Calculated properties

Formula; Space group; System; Functional; Remark; Result; observed
TaNbRu3; Cmmm; -; PET-MAD-S 1.6 (machine-learned potential); -; "shear sound speed (polycrystalline) 2.592 km s⁻¹; ΘD (elastic) 345.3 K"; -
Sc6Zr3SO2; C2/m; shear strain of +4.5% between the [001] and [010] directions; r2SCAN+SOC; -; density of electronic states g(E) within roughly 0.4 eV on either side of the Fermi level 0.860 states/eV per atom; -
CaCu4P2; P4_2/mnm; -; HSE06; doubtful: it includes the strain energy of another functional's geometry; ΔEf -0.51 eV/atom; -
ZrCo7; P-6m2; -; MS-PBEl; doubtful: it includes the strain energy of another functional's geometry; ΔEf 0.04 eV/atom; -
CuCo; Pmma; -; TM; -; calculated bandgap 0.00 eV; -
La4AsS3; R-3m; -; r2SCAN; -; ΔEf -2.31 eV/atom; -
Au3AgIn5; I-4m2; -; PET-OMat-S (machine-learned potential); -; frequency of the lowest Γ-point optical mode (negative values denote imaginary frequencies) 32.40 cm⁻¹; -
Ca2Ga2O5; Ima2; -1% isotropic strain within the (001) plane; HSEsol; -; calculated bandgap 4.03 eV; -
Hf5Bi4; I4/m; -1.6% isotropic strain within the (001) plane; r2SCAN; -; cell volume per atom 26.2 Å³ per atom; -
ZnMn2SnO6; R3; spin-polarized, FM; r2SCAN+rVV10; -; "directionally averaged hole effective mass (harmonic mean) 0.666 m₀; maximum local spin moment 4.077 μ_B"; -
In3Se4; R-3m; uniaxially strained by -2.4% along [1-100]; rVV10; -; cell volume per atom 26.2 Å³ per atom; -
Co2NiMoO6; R3; -; EV93; -; net magnetization 0.40 μ_B/atom; -
GeAs4STe6; P-3m1; +1% isotropic strain within the (0001) plane; r2SCAN+rVV10; -; cell volume per atom 27.0 Å³ per atom; -
T′-La2CuO4; I4/mmm; +1.6% biaxial strain in the (100) plane; MS2; -; calculated bandgap 0.00 eV; -
MgCd2ZnTe4; R3m; R3m order with 30% unlike pairs; r2SCAN; -; ΔEf -0.67 eV/atom; -
Au4In3Sb3; P3m1; -2% isotropic strain within the (0001) plane; SevenNet-l3i5 (machine-learned potential); -; cell volume per atom 24.7 Å³ per atom; -
FeGaAl; I4mm; at 8 GPa; PBEsol+DMFT; -; "maximum PM-phase persistent d-shell moment 0.133 μ_B; largest instantaneous d-shell moment m_inst 1.616 μ_B; effective mass enhancement 1.390"; -
tungstenite (WS2); P6_3/mmc; shear strain of +2.4% between the [11-20] and [1-100] directions; MVS; -; calculated minimum direct energy gap 2.038 eV; unstrained WS2 (P63/mmc): smallest direct gap = 1.97 eV (spectroscopic ellipsometry)
CaMnF6; P312; -; revPBE0; -; "maximum local spin moment 2.890 μ_B; E − E(R-3) 24.31 meV per atom"; -
KMgCl3; Pm-3m; -; PBEsol; -; "ν_VRH 0.258; longitudinal wave speed cL in a polycrystal 5.121 km s⁻¹; shear sound speed (polycrystalline) 2.924 km s⁻¹; ΘD (elastic) 334.6 K"; -
CO2; Pbcn; at 1.5 GPa; r2SCAN+rVV10; -; CBM effective mass 0.73 m₀; -
RuCuAl4; P4/mmm; +2.25% isotropic strain within the (001) plane; PBEsol; doubtful; strain energy per atom 8.036 meV per atom; -
Cr2InTaO6; R3; -; HISS; -; net magnetization 0.20 μ_B/atom; -
B2 LuZn; Pm-3m; -2.4% isotropic strain within the (001) plane; PBEsol+D3(BJ); -; "density of electronic states g(E) within roughly 0.2 eV on either side of the Fermi level 0.883 states/eV per atom; Fermi-surface average of vF 3.607 10⁵ m/s; strain energy per atom 7.604 meV per atom; mean biaxial stress (tension positive) -2.560 GPa"; -
NbMnRuGa; F-43m; -1.5% isotropic strain within the (001) plane; TM; -; "density of electronic states g(E) within roughly 0.2 eV on either side of the Fermi level 0.820 states/eV per atom; Fermi-surface average of vF 2.054 10⁵ m/s; DOS spin polarization near EF -89.00 %; maximum local spin moment 0.997 μ_B"; -
thortveitite (Sc2Si2O7); C2/m; at 3 GPa; HSE06; -; calculated bandgap 6.47 eV; -
MgY2Ni4Si3; P-4m2; +1.5% isotropic strain within the (110) plane; LDA; -; density of electronic states g(E) within roughly 0.2 eV on either side of the Fermi level 0.681 states/eV per atom; -
SnTiPtSe6; P-31m; -; vdW-DF; doubtful: it includes the strain energy of another functional's geometry; relative energy vs. P312 ordering -30.26 meV per atom; -
IrMn; P4/mmm; +0.5% biaxial strain in the (001) plane; PBEsol; -; strain along the (001) plane normal -0.398 %; -
ordered CoGa0.75Al0.25; R-3m; -; PBEsol; -; bulk modulus B0 200 GPa; -
Nb3TiSi2Sn2; P-3m1; P-3m1 order with 5% unlike pairs; r2SCAN; -; "density ρ 6.742 g/cm³; mean nearest-neighbour distance 2.597 Å; unit-cell parameter a 3.639 Å; c-axis length 26.63 Å"; -
IrPdGe2Si2; R-3m; -; PBEsol; -; cell volume per atom 16.5 Å³ per atom; -